First-principles data

Calculations on ordered Ga0.2Al0.8P (100) (space group I-4) (d_slab = 17.4 Å) with HSE06@PBE yield a calculated band gap Eg of 1.56 eV. With DFT-r2SCAN, we obtain for GeC5 (space group P3m1) a lattice parameter a of 2.780 Å, a cell parameter along the c axis of 6.891 Å, a crystallographic density Dx of 4.776 g cm⁻³, a mean NN distance of 1.594 Å and a shortest interatomic distance of 1.506 Å. Calculations on the Cu_Cd defect in CdHgSTe (space group R3m) (1 of 7 replaced) with DFT (LDA) yield a calculated ε(lowest unoccupied) − ε(highest occupied) of 0.000 eV. Calculations on WSiGe (010) (space group Pmmn) (d_slab = 8.0 Å) with DFT-PBE (remark: doubtful: it includes the strain energy of another functional's geometry) yield a surface energy of 1.83 J/m². Calculations on YRu3AlSi (space group P-6m2) with DFT-PBEsol yield an average DOS within approximately ±0.4 eV of the Fermi level of 0.930 states/eV per atom. With HSE06@PBE, we obtain for ordered In0.5Ga0.5N (010) (space group Cm) (d_slab = 5.0 Å) an EA of 4.50 eV. Measurements on Mg0.5Zn0.5O (alloy) find a band gap of 4.5 eV (film). With DFT-PBE, we obtain for ordered Mg0.5Zn0.5O (space group Pm) a calculated largest spacing between adjacent energy levels near the Fermi level of 1.682 eV and a calculated ε(lowest unoccupied) − ε(highest occupied) of 1.682 eV. Calculations on the V_O⁰ defect (next to 1 Ge and 2 Ti) in TiGeO4 (space group Cmmm) (24-atom host supercell) with DFT-HSE06 yield a calculated largest spacing between adjacent energy levels near the Fermi level of 2.230 eV and a calculated ε(lowest unoccupied) − ε(highest occupied) of 2.230 eV. Calculations on C substituting for N (site 4 of 4) in Sn3N4 (space group P31c) (1 in 16) with DFT-PBEsol yield a lattice parameter a of 9.138 Å, a cell parameter along the c axis of 6.577 Å, an avg. dopant–NN distance (3 neighbors) of 2.104 Å and a change in cell volume per atom of 0.514 %. Calculations on Sc2Ni2Sn (100) (space group P4/mbm) (d_slab = 3.6 Å) with DFT-PBE yield a work function of 3.28 eV. With PBE+U, we obtain for LiCo2GaO4 (010) (space group C2/m) (d_slab = 4.2 Å) an ionization energy of 3.76 eV. Calculations on the Au_Cd defect in MgCdZnO3 (space group P21/m) (1 of 4 replaced) with DFT (LDA) (remark: doubtful: it includes the strain energy of another functional's geometry) yield a ΔE_sub of 3.37 eV. With LAK, we obtain for ZrSiO4 (110) (space group I41/amd) (d_slab = 9.4 Å) (remark: doubtful: it includes the strain energy of another functional's geometry) a surface energy of 1.45 J/m². In the lab, MgS (Fm-3m) shows a volume of 17.61 Å³/atom (diffraction). Calculations on MgS (space group P42/mnm) with DFT (LDA) yield a cell volume per atom of 22.9 Å³/atom. With PET-OMat-S (machine-learned potential), we obtain for FeB-type TiSi (010) (space group Pnma) (d_slab = 5.4 Å) a surface energy of 1.86 J/m². Calculations on Pb3Se2Te (010) (space group C2/m) (d_slab = 20.2 Å) with PW91 yield an EA of 4.31 eV. With DFT (LDA), we obtain for the (100) surface of MnFe5 (space group P2/m) (9.6 Å film) (remark: doubtful: it includes the strain energy of another functional's geometry) a surface energy of 3.30 J/m². With MACE-MPA-0 (machine-learned potential), we obtain for the (11-20) surface of Ce2NiSi3 (space group P-6m2) (8.1 Å film) a surface energy of 1.25 J/m². In the lab, MgO (Fm-3m) shows an ionisation energy of 6.7 eV (MIES). With DFT-PBEsol, we obtain for the (11-20) surface of wurtzite MgO (space group P63mc) (5.0 Å film) an ionization energy of 5.43 eV. Calculations on the Se_P defect in MgHfP2 (space group R-3m) (1 of 14 replaced) with PET-OMAD-S (machine-learned potential) yield a ΔE_sub of -0.86 eV. Calculations on a 2D slab of MnNiTe2 (space group R3m) (2L) with rev-vdW-DF2 yield an average DOS within approximately ±0.2 eV of the Fermi level of 0.494 states/eV per atom, a spin polarization near the Fermi level of 34.66 % and a maximum local spin moment of 3.287 μ_B. Calculations on BaCo2As2 (101) (space group I4/mmm) (d_slab = 3.7 Å) with PW91 yield a work function of 3.88 eV. With DFT-PBEsol, we obtain for the V_Al⁰ defect in Ga2AlPAs2 (space group I-4m2) (relative to the pure elements, supercell of 30 atoms) an E_form of 3.67 eV. Calculations on Bi3SbSeTe5 (space group Cm) with DFT-PBEsol yield a shortest interatomic distance of 2.839 Å.